{"formula": "Si6GeSn5", "sg": "P3m1", "xc": "PBE", "energy of formation [eV/atom]": 0.1}
{"formula": "lanarkite-type dilead molybdate", "xc": "LAK", "energy of formation [eV/atom]": -2.0, "measured": "formation enthalpy = -1274 kJ/mol, or -1.651 eV/atom (298.15 K, solution calorimetry)"}
{"formula": "ordered AlP0.2Sb0.8", "sg": "R3m", "xc": "PBE+D3", "energy of formation [eV/atom]": -0.2}
{"formula": "Ti2PbCN2", "sg": "P3m1", "xc": "r²SCAN", "remark": "doubtful: it includes the strain energy of another functional's geometry", "energy of formation [eV/atom]": -0.7}
{"formula": "niobium nitride", "sg": "Fm-3m", "xc": "r²SCAN", "remark": "doubtful: it includes the strain energy of another functional's geometry", "energy of formation [eV/atom]": -1.1, "measured": "NbN (hexagonal): formation enthalpy = -55.9 kcal/mol (298 K)"}
{"formula": "IrPdNi2Si4", "sg": "Pm", "xc": "PBE", "remark": "doubtful: it includes the strain energy of another functional's geometry", "energy of formation [eV/atom]": -0.5}
{"formula": "GeSb2Te4", "sg": "I-4m2", "xc": "SevenNet-0 (machine-learned potential)", "energy of formation [eV/atom]": 0.0, "measured": "GeSb2Te4 (phase not stated): formation enthalpy = -92 kJ/mol"}
{"formula": "ordered Mg0.125Zn0.875O", "sg": "Amm2", "xc": "PBEsol", "energy of formation [eV/atom]": -1.6}
{"formula": "ordered Ta0.5Nb0.5Sb", "sg": "Imm2", "xc": "revTPSS", "remark": "doubtful: it includes the strain energy of another functional's geometry", "energy of formation [eV/atom]": -0.1}
{"formula": "Dy4MnS7", "sg": "Cm", "xc": "PBE", "energy of formation [eV/atom]": -2.1}
{"formula": "ordered PbS0.875Se0.125", "sg": "Fmm2", "xc": "rev-vdW-DF2", "energy of formation [eV/atom]": -0.6}
{"formula": "GaTe", "sg": "P63mc", "xc": "MACE-MPA-0+D3(BJ) (machine-learned potential)", "energy of formation [eV/atom]": -0.3, "measured": "GaTe (C2/m): formation enthalpy = -0.40835 eV/atom (298 K, calorimetry)"}
{"formula": "NbSn3S8", "sg": "R-3m", "xc": "r²SCAN", "energy of formation [eV/atom]": -0.6}
{"formula": "Sr3CoCrO6", "sg": "R-3c", "xc": "PBE+U", "energy of formation [eV/atom]": -2.6}
{"formula": "ZrW4C5", "sg": "P-6m2", "xc": "PBEsol", "energy of formation [eV/atom]": -0.2}
{"formula": "MnFePt6", "sg": "Fm-3m", "xc": "PBEsol", "energy of formation [eV/atom]": -0.2}